At the HSE06 level, AgOSTb (P4/nmm) (remark: 4f levels left out) shows a theoretical Eg (direct) of 2.20 eV and a theoretical band gap including spin-orbit coupling of 2.17 eV.
According to HSE06, wolframite-type NbO4Sc (P2/c) has a theoretical Eg (direct) of 5.17 eV. In the lab, it shows a band gap of 4.8 eV (monoclinic wolframite-type, powder, UV-vis diffuse reflectance).
According to HSE06, Cl6K3Tb (P21/c) (remark: 4f levels left out) has a theoretical Eg (direct) of 6.87 eV.
According to HSE06, scheelite-type KO4Tc has a theoretical Eg (direct) of 4.77 eV and a theoretical band gap including spin-orbit coupling of 4.77 eV.
At the HSE06 level, GePtTe (P213) shows a theoretical Eg (direct) of 0.89 eV.
According to HSE06, Cs2Cu2S4Zr (C222) has a theoretical Eg (direct) of 3.26 eV.
At the HSE06 level, Sc2SnTe4 (C2/m) shows a theoretical Eg (direct) of 1.02 eV, a density of 5.28 g/cc and an E_hull (compound itself excluded from the hull) of 30 meV per atom.
At the HSE06 level, BiCl4Dy3O4 (P4mm) (remark: 4f levels left out) shows a theoretical Eg (direct) of 5.74 eV.
According to HSEsol, Ba2HgO2I2 (C2/m) has a theoretical Eg (direct) of 4.58 eV, a density of 6.40 g/cc and an E_hull (compound itself excluded from the hull) of -83 meV per atom.
According to HSE06, LiNdTi2O6 (Pmc21) (remark: 4f levels left out) has a theoretical Eg (direct) of 4.77 eV.
According to HSE06, Ba3GeO5 (I4/mcm) has a theoretical Eg (direct) of 4.55 eV.
At the r2SCANh level, OV (Pmmn) shows a theoretical Eg (direct) of 3.25 eV and a density of 5.66 g/cc. Experimentally, OV (rock-salt, Fm-3m) has a density of 5.6 g/cm³ (stoichiometric VO1.00 with many lattice vacancies, pycnometry).